Computed values

With r2SCAN+U, we obtain for Mn5O8 (space group P4_332, no. 212) a maximum local magnetic moment of 3.96 μ_B, a saturation magnetization of 0.73 T and an E(lowest non-FM order) − E(FM) of -4 meV per magnetic atom. When Mn5O8 (C2/m) is measured, the ordered moment is 2.4 μB (for Mn, 9 K, neutron powder diffraction). With r2SCAN, we obtain for Ti2TcO6 (space group P2/m, no. 10) a maximum local magnetic moment of 1.54 μ_B, a saturation magnetization of 0.00 T and an E(lowest non-FM order) − E(FM) of -185 meV per magnetic atom. With r2SCAN+rVV10, we obtain for Li26MgBi9 (space group P6_3/mcm, no. 193) (remark: the magnetic order is undecided) a maximum local magnetic moment of 0.04 μ_B, a saturation magnetization of 0.01 T and an absolute spin polarisation at the Fermi level of 64 %. Calculations on Fe2PdAg (space group P4/nmm, no. 129) with r2SCAN (remark: the magnetic order is undecided) yield a maximum local magnetic moment of 3.16 μ_B, a saturation magnetization of 0.00 T, an absolute spin polarisation at the Fermi level of 0.00 % and an E(lowest non-FM order) − E(FM) of -2 meV per magnetic atom. With r2SCAN, we obtain for CaCu4O3 (space group Pc) a maximum local magnetic moment of 0.58 μ_B, a saturation magnetization of 0.00 T, an absolute spin polarisation at the Fermi level of 0.00 % and an E(lowest non-FM order) − E(FM) of -72 meV per magnetic atom. With r2SCAN+rVV10, we obtain for PtVSbS6 (space group P2/c) a maximum local magnetic moment of 1.48 μ_B, a saturation magnetization of 0.00 T and an E(lowest non-FM order) − E(FM) of -74 meV per magnetic atom. With r2SCAN, we obtain for CoSnGe (space group Pmc2_1, no. 26) a maximum local magnetic moment of 1.02 μ_B, a saturation magnetization of 0.00 T, an absolute spin polarisation at the Fermi level of 0.00 % and an E(lowest non-FM order) − E(FM) of -43 meV per magnetic atom. With HSE06, we obtain for NiAl2GeO6 (space group R3) (remark: the magnetic order is undecided) a maximum local magnetic moment of 1.70 μ_B and a saturation magnetization of 0.26 T.